Calculations on TaNb3N4 (Imm2) (+1.2% biaxial strain in the (001) plane) with PBEsol yield a volume of 10.6 Å3/atom.
Calculations on wurtzite SiGe (P6_3mc) with optB88-vdW yield an isotropic shear modulus μ (Hill approximation) of 55.28 GPa, a Hill Young's modulus EH of 131.7 GPa and an E − E(P3m1) of 17.39 meV/atom.
Calculations on NbP (Pnma) with PBEsol yield an E_f of -0.97 eV per atom.
With PET-OMat-S (machine-learned potential), we obtain for Ni7Al2Ga2 (P-6m2) an elastic modulus C44 of 32.36 GPa.
With PBEsol, we obtain for thortveitite-type indium germanate (-1% uniaxial strain along [010]) an electron band mass of 0.24 m0.
With BLYP, we obtain for B1 scandium monosulfide (+1.5% biaxial strain in the (110) plane) a lowest zone-centre optic mode frequency (negative when imaginary) of 239.2 cm⁻¹.
With PBE+U, we obtain for Cr6OsO12 (R-3) an E_f of -2.03 eV per atom.
Calculations on HfZrSnS6 (P3m1) with SevenNet-0 (machine-learned potential) (remark: without LO-TO splitting) yield a highest phonon wavenumber at q = 0 (without LO–TO splitting) of 279 cm⁻¹.
With PET-OMAD-S (machine-learned potential), we obtain for Hf2ZrGeSi2N8 (C2) a volume of 11.9 Å3/atom.
With LDA, we obtain for Ag2GaFeTe4 (I-4) (on the lattice of Ag2GaAlTe4) a calculated bandgap of 0.00 eV.
Calculations on V2W2CN3 (Pmm2) (-1% biaxial strain in the (001) plane) with optB88-vdW yield a volume of 9.5 Å3/atom.
With PBE, we obtain for CoIr2NiSi4 (Pm) (-0.5% biaxial strain in the (001) plane) an a of 5.279 Å, a cell parameter along the b axis of 3.307 Å, a c of 6.113 Å, a crystal density of 9.559 g/cm³, an average nearest-neighbour interatomic distance of 2.350 Å and a shortest Si–X distance (X in the first shell) of 2.312 Å.
Calculations on K2NiO2 (I4/mmm) (-1.2% biaxial strain in the (001) plane) with PBEsol yield an a of 3.871 Å, a c of 12.71 Å, a crystal density of 2.945 g/cm³, an average nearest-neighbour interatomic distance of 2.100 Å, a shortest K–X distance (X in the first shell) of 2.724 Å and a longest K–neighbour distance in the first coordination sphere of 2.750 Å. In the lab, unstrained K2NiO2 (I4/mmm) shows a = 3.953, c = 12.853 Å.
Calculations on CZTSe (P4mm) with rev-vdW-DF2 yield a volume of 23.4 Å3/atom. In the lab, Cu2ZnSnSe4 (I-42m) shows a volume of 22.93 Å³/atom (diffraction).
Calculations on SnSi3O8 (C2) with LDA yield a hole effective mass (harmonic mean over directions) of 2.626 m0.
Calculations on zincblende aluminum phosphide (-0.8% uniaxial strain along [110]) with PBEsol yield a crystal density of 2.364 g/cm³, an average nearest-neighbour interatomic distance of 2.362 Å, a shortest Al–X distance (X in the first shell) of 2.362 Å, a longest Al–neighbour distance in the first coordination sphere of 2.367 Å and an average lateral strain of 0.210 %. As measured, unstrained AlP (cubic, F-43m) has a density of 2.4 g/cm³ (300 K).
Calculations on Cd5ZnS6 (P3m1) (-0.5% biaxial strain in the (0001) plane) with PBEsol (remark: doubtful) yield a mean high-frequency relative permittivity of 6.257 and an orientationally averaged refractive index in the long-wavelength limit of 2.501.
With r2SCAN, we obtain for ZrTiMo2Si4 (Pmm2) an a of 3.043 Å, a cell parameter along the b axis of 7.856 Å, a c of 5.279 Å, a crystal density of 5.833 g/cm³, an average nearest-neighbour interatomic distance of 2.572 Å and a shortest Mo–X distance (X in the first shell) of 2.501 Å.
Calculations on YIn2GaO6 (R3) with PBEsol yield a crystal density of 6.564 g/cm³, an average nearest-neighbour interatomic distance of 2.059 Å, an a of 5.442 Å, a c of 14.33 Å and an Y-site bond length averaged over the 6 nearest neighbours of 2.275 Å.
Calculations on tetragonal barium titanate (P4mm) (+2.4% uniaxial strain along [110]) with GW (G₀W₀@PBE) yield a calculated bandgap of 3.18 eV. Experiment gives unstrained BaTiO3 (P4mm) a band gap of 3.1 eV (powder, diffuse reflectance).
With modified Tersoff (force field), we obtain for silicon a Vickers hardness predicted by an empirical model of 10.41 GPa, a polycrystalline longitudinal sound velocity of 9.097 km s⁻¹, a transverse acoustic velocity vT in polycrystalline form of 5.444 km s⁻¹ and a θD from elastic constants of 660.1 K. Measurements on Si (Fd-3m) find a Knoop hardness of 1150 kgf/mm² (cubic, 298 K), a longitudinal speed of sound of 9.04 km/s, a transverse speed of sound of 5.344 km/s (cubic, 0 K) and a Debye temperature of 647 K.
Calculations on TaNbRu6 (P4/mmm) (+1.6% biaxial strain in the (001) plane, other dimensions held) with PET-MAD-S 1.6 (machine-learned potential) yield a total energy per atom referenced to zero strain of 11.37 meV/atom and a direction-averaged in-plane stress σip (positive for tension) of 7.595 GPa.
With PBE+D3(BJ), we obtain for CuAlI3Br (Cm) (at 1.5 GPa) an a of 12.73 Å, a cell parameter along the b axis of 3.852 Å, a c of 6.855 Å, a crystal density of 5.540 g/cm³, an average nearest-neighbour interatomic distance of 2.648 Å and a longest Cu–neighbour distance in the first coordination sphere of 2.796 Å.
Calculations on Ru5Pt3 (P-6m2) (+0.8% biaxial strain in the (0001) plane) with MACE-MPA-0 (machine-learned potential) yield a total energy per atom referenced to zero strain of 3.518 meV/atom and a direction-averaged in-plane stress σip (positive for tension) of 4.734 GPa.